Simulation summary

With HSE06@PBE, we obtain for Ga2InP3 (Cm) (uniaxial strain ε = +0.75% along [100]) a calculated minimum direct energy gap of 1.922 eV.
Calculations on hcp Pb (P63/mmc) with WC yield an electronic density of states near the Fermi level (within about 0.2 eV) of 0.564 states/eV per atom.
With HSE06@PBE, we obtain for Al2GaP3 (Cc) ((001) in-plane biaxial strain of +3%) a calculated electronic band gap of 2.1 eV.
Calculations on B4GaN3P2 (R3m) ((0001) in-plane biaxial strain of +2%) with GFN1-xTB (tight binding) yield a V/N of 10 A^3/atom.
With GGA-PBE, we obtain for Si2Sn (I-4m2) a V/N of 25 A^3/atom.
Calculations on O5PTa (C2/c) ((100) in-plane biaxial strain of -3.6%, no out-of-plane cell relaxation) with r²SCAN yield an average distance from each atom to its closest neighbor of 1.626 angstrom, a shortest center-to-vertex distance in the P coordination polyhedron of 1.514 angstrom and a largest P–ligand distance in the first coordination shell of 1.530 angstrom.
With GGA-PBEsol, we obtain for CdPbSe2 (R3m) a V/N of 33 A^3/atom.
With PBE+D3(BJ), we obtain for NbS4Sc (P2/m) ((100) in-plane biaxial strain of +2.25%, no out-of-plane cell relaxation) an average distance from each atom to its closest neighbor of 2.471 angstrom, a shortest center-to-vertex distance in the Sc coordination polyhedron of 2.547 angstrom and a largest Sc–ligand distance in the first coordination shell of 2.592 angstrom.
With GGA-PBE, we obtain for Al3As2Sb (P3m1) an elastic stiffness coefficient c13 of 30.24 GPa, an elastic stiffness coefficient c33 of 121.9 GPa, an elastic stiffness coefficient c44 of 31.00 GPa, a Poisson's ratio (Voigt–Reuss–Hill average) of 0.254, an empirically predicted hardness HV of 5.305 GPa and a polycrystalline longitudinal sound velocity of 5.295 km s⁻¹.
With MACE-MPA-0 (machine-learned potential), we obtain for Ca2F6Mg2O (Pmmn) ((001) in-plane biaxial strain of +1%) a V/N of 13 A^3/atom.
Calculations on manganese dioxide (P42nm) (under 8 GPa pressure) with r²SCAN yield a magnetic moment per atom of 0.0 μ_B/atom.
Calculations on a freestanding sheet of BiGeSbSe4 with optB88-vdW yield a formation enthalpy of -0.3 eV per atom.
With SCAN, we obtain for HfO4V (R-3m) an electronic density of states near the Fermi level (within about 0.2 eV) of 0.446 states/eV per atom, a spin polarization P close to the Fermi level of 100 % and a largest on-site spin moment of 1.125 μ_B.
With r²SCAN, we obtain for AlNbO6Pb2 (I4mm) (Amm2 ordering, 100% unlike pairs) a V/N of 12 A^3/atom.
With GGA-PBE, we obtain for Ba6GaN5 (P63/mcm) a formation enthalpy of -0.4 eV per atom.
Calculations on C4HfNbW2 (Pmm2) with WC yield a V/N of 11 A^3/atom.
With PBE+D3(BJ), we obtain for S2Se2SnV (P3m1) (uniaxial strain ε = -4.5% along [1-100]) an electronic density of states near the Fermi level (within about 0.2 eV) of 0.304 states/eV per atom, a spin polarization P close to the Fermi level of 70.35 %, a largest on-site spin moment of 1.170 μ_B, a strain energy per atom of 13.16 meV per atom and a uniaxial stress σ (positive in tension) of -4.416 GPa.
With GGA-PBEsol, we obtain for silicon carbide (P-6m2) an electronic density of states near the Fermi level (within about 0.2 eV) of 0.284 states/eV per atom, an average electron speed at the Fermi level of 10.83 10⁵ m/s and an energy relative to the Cm phase of 383.0 meV per atom.
With GGA-PBE, we obtain for Co2NiRuSi8 (R3m) ((0001) in-plane biaxial strain of +2.25%) a lattice strain perpendicular to the (0001) planes of -1.887 %.
Calculations on MoS8TaW2 (Pmm2) (sheared by +6.75% between the [100] and [001] axes) with LDA yield an electronic density of states near the Fermi level (within about 0.4 eV) of 0.220 states/eV per atom.
Calculations on HfSi4V2Zr (Pmm2) (under 2.5 GPa pressure) with r²SCAN yield a V/N of 15 A^3/atom.
With PBE+D3(BJ), we obtain for B1 lutetium monosulfide ((110) in-plane biaxial strain of -1%) a V/N of 18 A^3/atom. Experiment gives unstrained LuS (Fm-3m) a volume of 18.85 Å³/atom (diffraction).
With r²SCAN, we obtain for Zr2WTiSi4 (Pm) (-1.6% uniaxial strain along [100]) a largest Si–ligand distance in the first coordination shell of 2.820 angstrom and a mean lateral strain ε_lat of 0.438 %.
With rev-vdW-DF2, we obtain for Se3TeVW (P3m1) an electronic density of states near the Fermi level (within about 0.2 eV) of 0.346 states/eV per atom, a spin polarization P close to the Fermi level of -44.84 % and a largest on-site spin moment of 0.843 μ_B.
Calculations on B2 cobalt aluminide (under 1.5 GPa pressure) with GGA-PBE yield a lattice parameter a of 2.843 angstrom, a calculated density of 6.207 g/cm³, an average distance from each atom to its closest neighbor of 2.462 angstrom, a shortest center-to-vertex distance in the Co coordination polyhedron of 2.462 angstrom, a largest Co–ligand distance in the first coordination shell of 2.462 angstrom and a (V − V0)/V0 of -0.819 %. Experimentally, CoAl (β, Pm-3m) at ambient pressure has a = 2.854 Å. Experimentally, CoAl (Pm-3m) at ambient pressure has a density of 6.04 g/cm³ (given as specific gravity).
Calculations on Co2AgAl2 (I4/mmm) with SevenNet-l3i5 (machine-learned potential) (remark: doubtful: it relaxed to a cell whose proportions differ from the given one's by over 8%) yield an isotropic shear modulus μ (Hill approximation) of 42.10 GPa, a Young's modulus E in the Hill approximation of 115.4 GPa, an elastic stiffness coefficient c11 of 208.6 GPa, an elastic stiffness coefficient c12 of 167.9 GPa, an elastic stiffness coefficient c13 of 120.2 GPa and an elastic stiffness coefficient c33 of 155.9 GPa.
With GGA-PBEsol, we obtain for GaInN2 (R3m) a V/N of 13 A^3/atom.
With GGA-PBEsol, we obtain for Ag8AuIn2Sb (Amm2) ((001) in-plane biaxial strain of -0.8%) a V/N of 18 A^3/atom.
Calculations on titanium orthosilicate (F-43m) with PBEsol+U yield an average electron effective mass of 3.42 mₑ.
With vdW-DF-C09, we obtain for C3N4Ti7 (R3m) ((11-20) in-plane biaxial strain of +1.5%) a calculated electronic band gap of 0.0 eV.
Calculations on Li2ScSe4Ta (P2/m) with GGA-PBE yield a lattice parameter a of 6.439 angstrom, a b of 3.676 angstrom, a unit-cell edge length c of 6.590 angstrom, a calculated density of 5.917 g/cm³, an average distance from each atom to its closest neighbor of 2.672 angstrom and a cell angle beta (conventional cell) of 90.20 °.
With GGA-PBEsol, we obtain for chalcopyrite silver aluminum selenide (I-42d) a calculated density of 5.044 g/cm³, an average distance from each atom to its closest neighbor of 2.456 angstrom, a lattice parameter a of 5.909 angstrom, a unit-cell edge length c of 11.04 angstrom and a mean Se-site bond distance (CN = 4) of 2.508 angstrom. In the lab, AgAlSe2 (I-42d) shows a density of 5.07 g/cm³ (chalcopyrite, X-ray) and a = 5.95, c = 10.71 Å (experiment).